First-principles data

According to DFT-LDA, the (110) facet of zinc-blende mercuric selenide (No. 216) (13.0 Å film) has an electron affinity of 5.25 eV.
According to DFT (PBE), the (11-20) facet of InSc3N4 (No. 166) (6.4 Å film) has an electron affinity of 2.71 eV.
At the r2SCAN meta-GGA level, a sheet of BiSbTe3 (P21/m) (2 layers) shows an electron affinity of 4.27 eV.
According to PBEsol+D3, a sheet of GaS (gallium(II) sulfide) (No. 166) (2 layers) has an electron affinity of 3.80 eV.
At the r2SCAN meta-GGA level, the (100) facet of Al2Ga3AsSb4 (No. 44) (8.6 Å film) shows an electron affinity of 4.15 eV.
According to HSE06@PBE, a sheet of PbS (lead sulphide) has an electron affinity of 2.82 eV.
According to DFT (PBEsol), a sheet of Pb2SO has an electron affinity of 2.92 eV.
At the DFT (PBEsol) level, the (001) surface of orthorhombic InS (Pnnm) (7.9 Å film) shows an electron affinity of 4.31 eV.
At the DFT-LDA level, a sheet of CdMnCl4 (C2/m) (2 layers) shows an electron affinity of 4.68 eV.
At the HSE06@PBE level, the (11-20) surface of GaAlP2 (P3m1) (5.8 Å film) shows an electron affinity of 4.32 eV.
At the r²SCAN+D4 level, a sheet of In3AlSe4 (No. 1) (4 layers) (remark: doubtful) shows an electron affinity of 3.90 eV.
According to r2SCAN meta-GGA, the (11-20) facet of ZnMgO2 (No. 156) (9.9 Å film) has an electron affinity of 3.46 eV.
According to DFT (PBE), the (110) facet of GaNbO4 (gallium niobate) (No. 12) (3.6 Å film) has an electron affinity of 4.17 eV.
At the DFT (PBEsol) level, the (010) facet of AlInCu2O4 (No. 12) (4.6 Å film) shows an electron affinity of 4.33 eV.
According to DFT-LDA, a sheet of Sn2HfS5Se has an electron affinity of 5.83 eV.
At the r²SCAN+D3(BJ)-ATM level, the (100) facet of tetragonal strontium titanium oxide (No. 140) (5.6 Å film) shows an electron affinity of 2.16 eV. Experimentally, SrTiO3 (Pm-3m) has an electron affinity of 3.9 eV.
At the DFT (PBE) level, the (010) surface of In3Ga2P3As2 (Cm) (6.2 Å film) shows an electron affinity of 4.55 eV.
According to DFT-LDA, the (100) surface of SnSi3 (Pmn21) (4.0 Å film, hydrogen-capped) has an electron affinity of 3.06 eV.
According to DFT (PBEsol), the (010) surface of Al6AsP2Sb3 (Cm) (18.6 Å film) has an electron affinity of 4.42 eV.
At the DFT (PBE) level, the (010) facet of AlGa4InN6 (No. 8) (4.9 Å film) shows an electron affinity of 4.51 eV.
According to DFT (PBE), the (11-20) surface of GeSiCSn (P3m1) (7.5 Å film) has an electron affinity of 4.39 eV.
According to DFT (PBEsol), a sheet of Ge4Te3S has an electron affinity of 3.52 eV.
According to r²SCAN+rVV10, a sheet of SnBiSbTe4 (R3m) (1 layer) (remark: doubtful) has an electron affinity of 4.25 eV.
According to rev-vdW-DF2, a sheet of alpha-tin(II) selenide (No. 62) (4 layers) has an electron affinity of 3.87 eV. Experiment gives SnSe (orthorhombic (GeS-type, Pnma)) an electron affinity of 4.03 eV ((100) face, photoemission plus optical absorption).
According to BLYP, the (100) facet of CdBaPF (No. 129) (6.4 Å film) has an electron affinity of 2.32 eV.
According to DFT (PBEsol), the (001) facet of GeSiO4 (No. 4) (21.1 Å film) has an electron affinity of 5.25 eV.
According to r2SCAN meta-GGA, a sheet of BN (boron nitride) (No. 187) (2 layers) (remark: doubtful) has an electron affinity of 0.98 eV. Experiment gives BN (cubic, F-43m) an electron affinity of -0.3 eV.
At the r²SCAN+D4 level, the (010) facet of monoclinic sodium hydroxide (No. 11) (10.1 Å film) shows an electron affinity of 1.10 eV.
At the PBE+D3(BJ) level, the (11-20) facet of Al3GaPAs3 (No. 160) (6.0 Å film) shows an electron affinity of 4.87 eV.
According to r²SCAN+D3(BJ), a sheet of ZrHf2S4Te2 (No. 12) (2 layers) has an electron affinity of 5.07 eV.
According to DFT-LDA, the (11-20) facet of AlBN2 (No. 156) (8.6 Å film) has an electron affinity of 2.66 eV.
At the revPBE+D3(BJ) level, a sheet of tetragonal stannous oxide (2 layers) shows an electron affinity of 3.37 eV. Experimentally, SnO (P4/nmm) has an electron affinity of 3.8 eV (printed film about 4 nm thick, UPS).